DFT results

vdW-DF2 gives VMoSe3Te [P3m1] (on the lattice of TaMoSe3Te) a magnetic moment of 0.2 μB per atom. r2SCAN meta-GGA predicts that Sc2RuAg2 [I4/mmm] has a density of states within about 0.2 eV of the Fermi level of 0.445 states/eV per atom. Measurements on NiSi2 (Fm-3m) find a resistivity of 50 μΩ cm (approximate). DFT (PBEsol) predicts that NiSi2 [Cmce] has a phonon-limited resistivity at 300 K of 18 μΩ cm. r2SCAN meta-GGA predicts that LaYSbSe [P2/m] has a formation energy of -1.8 eV per atom. PET-OMAD-S (machine-learned potential) gives Tl2NaRhF6 [Fm-3m] (remark: without LO-TO splitting) a highest zone-center phonon of 534 cm⁻¹. rVV10 predicts that Sn2PtSe6 [P-31m] (+0.75% biaxial strain in the (0001) plane) (remark: without LO-TO splitting) has a highest zone-center phonon of 210 cm⁻¹. Experiment gives Sc2RuIn (P4/mmm) at ambient pressure a volume of 19.23 Å³/atom (293 K, diffraction). HSE06 hybrid DFT predicts that Sc2RuIn [P4/mmm] (at 4.5 GPa) has a volume of 19 Å³ per atom. DFT (PBEsol) gives TiCoNiAl [F-43m] an elastic Debye temperature of 476.4 K. PET-OMat-S (machine-learned potential) gives Mg4CoPt3Sb4 [P-43m] a transverse speed of sound in a polycrystal of 1.949 km/s and an elastic Debye temperature of 237.3 K. PET-OMAD-S (machine-learned potential) predicts that HfSnSe [P4/nmm] has a shear modulus (Hill average) of 50.70 GPa, a Young's modulus (Hill average) of 131.0 GPa, an elastic constant C11 of 162.7 GPa, an elastic constant C12 of 95.26 GPa, an elastic constant C13 of 54.25 GPa and an elastic constant C33 of 209.3 GPa. r²SCAN0 predicts that Al3P2Sb [P3m1] (-1.6% uniaxial strain along [11-20]) has a computed smallest direct gap of 2.326 eV. r2SCAN meta-GGA predicts that Ga3Al2N3As2 [R3m] has a volume of 15 Å³ per atom. BEEF-vdW predicts that Ag2HgSnS4 [I-42m] has a volume of 26 Å³ per atom. r2SCAN meta-GGA predicts that In2Sc2AlN5 [R3m] has a volume of 11 Å³ per atom. r2SCAN meta-GGA gives K2HgPbO4 [P2/m] a hole mass (harmonic mean over directions) of 1.387 m_e. SevenNet-0 (machine-learned potential) predicts that Ga2NP [R3m] (+3% biaxial strain in the (0001) plane) has a volume of 17 Å³ per atom. WC predicts that HgSbOSe [C2] has a volume of 21 Å³ per atom. r2SCAN meta-GGA gives Ga5N2P2As [R3m] a density of 5.023 g/cm³, a mean distance to the nearest neighbour of 2.141 Å, a lattice constant a of 3.628 Å and a mean distance from the Ga site to its first shell of neighbours of 2.223 Å. r2SCAN meta-GGA predicts that InGa2BP4 [R3m] (+1% biaxial strain in the (0001) plane, other dimensions held) (remark: without LO-TO splitting) has a highest zone-center phonon of 720 cm⁻¹. SCAN gives NiSe6IBr [P1] (remark: doubtful: it includes the strain energy of another functional's geometry) an energy of mixing from NiSe6Br2 and NiSe6I2 in the P-1 structure of 2.044 meV/atom. DFT (PBEsol) gives Mg3Ti2Ru [P4/mmm] an elastic constant C33 of 73.13 GPa, an elastic constant C44 of 44.64 GPa, a Drude plasma energy (mean over directions) of 3.245 eV, a Drude plasma energy (in the basal plane) of 3.652 eV, a Drude plasma energy (along c) of 2.219 eV and a resistivity times mean free path, ρλ (mean over directions) of 13.53 10⁻¹⁶ Ω m². As measured, unstrained BiVO4 (monoclinic scheelite) has a static permittivity of 68 (ceramic, at microwave frequency). DFT (PBEsol) gives tetragonal scheelite bismuth vanadate (+2% biaxial strain in the (001) plane) a static dielectric constant of 72. r2SCAN meta-GGA predicts that LuS2 [C2/m] has a static dielectric constant of 11. DFT-LDA gives Zn4SSeTe2 [P3m1] a computed band gap of 0.4 eV. r2SCAN meta-GGA gives KSr2SbO [P4/mmm] a computed smallest direct gap of 0.897 eV. HSE06+D3(BJ) predicts that HfPtS4 [P-3m1] has a computed band gap of 1.4 eV. TASK predicts that Cs2MoOCl5 [I4mm] has a computed band gap of 1.8 eV. r2SCAN meta-GGA gives In2BNP2 [Cm] a formation energy of -0.2 eV per atom. HISS predicts that HfPtAg [I4mm] has an elastic constant C13 of 104.8 GPa, an elastic constant C33 of 251.4 GPa, an elastic constant C44 of 79.44 GPa and a Poisson's ratio (Hill average) of 0.308. r²SCAN+rVV10 gives NaCd2InBr6 [R3] a formation energy of -1.3 eV per atom. r2SCAN meta-GGA predicts that Au2GeSSe2 [Cmc2_1] (remark: without LO-TO splitting) has a highest zone-center phonon of 384 cm⁻¹. In experiments on unstrained C (diamond, Fd-3m), the density is 3.51 g/cm³ (298 K, type I). r2SCAN meta-GGA predicts that C [Fd-3m] (+1.5% biaxial strain in the (110) plane) has a density of 3.438 g/cm³, a mean distance to the nearest neighbour of 1.548 Å, a shortest distance from C to its first shell of neighbours of 1.548 Å, a longest distance from C to its first shell of neighbours of 1.565 Å and a strain normal to the (110) plane of -0.169 %.